DFT results

[PBE] ilmenite AgSbO3 (space group #148): atomic volume = 14.5 A^3/atom; vs experiment: AgSbO3 (Fd-3m): volume = 13.44 Å³/atom (298 K, diffraction)
[SevenNet-0 (machine-learned potential)] calcite-type FeCO3, +2% biaxial strain in the (11-20) plane: atomic volume = 10.4 A^3/atom; vs experiment: unstrained FeCO3 (R-3c): volume = 9.76 Å³/atom (diffraction)